formula  space group  case  observed  functional  remark  result
TaMo3As4  No. 187  uniaxially strained by +1% along [0001]  -  PBE  -  electronic DOS in a window of about ±0.2 eV centered on the Fermi energy 0.404 states/eV per atom; E_strained − E_unstrained 1.279 meV/atom; axial stress under uniaxial loading (tensile positive) 2.509 GPa
PbSi7C8  No. 156  -  -  AM05  doubtful: it includes the strain energy of another functional's geometry  formation energy from the elements 0.08 eV per atom
δ-AuSn  No. 194  -  a = 4.322, c = 5.523 Å (NiAs-type hexagonal, literature experimental structure), density = 11.74 g/cm³ (δ, NiAs type)  PBEsol  -  lattice parameter a 4.336 Å; unit cell dimension c 5.540 Å; ρ 11.62 g/cm^3; average nearest-neighbor distance 2.816 Å
Ga3AsBi2  No. 44  -  -  PBE  -  volume per atom 30.0 Å^3/atom
MgCoTi2O6  No. 146  uniaxially strained by +2.4% along [1-100]  -  RPBE  -  calculated bandgap 0.47 eV
rock-salt hafnium monocarbide  -  -1% biaxial strain parallel to (110)  -  PBEsol  -  volume per atom 12.0 Å^3/atom
TaWRh6  No. 123  constrained to the TaWCo6 lattice  -  r²SCAN  -  electronic DOS in a window of about ±0.2 eV centered on the Fermi energy 0.398 states/eV per atom
Zn3Ge3P4F4  No. 44  -  -  SevenNet-0 (machine-learned potential)  doubtful: it relaxed to a cell whose proportions differ from the given one's by over 8%  frequency of the lowest Γ-point optical mode (negative values denote imaginary frequencies) -30.36 1/cm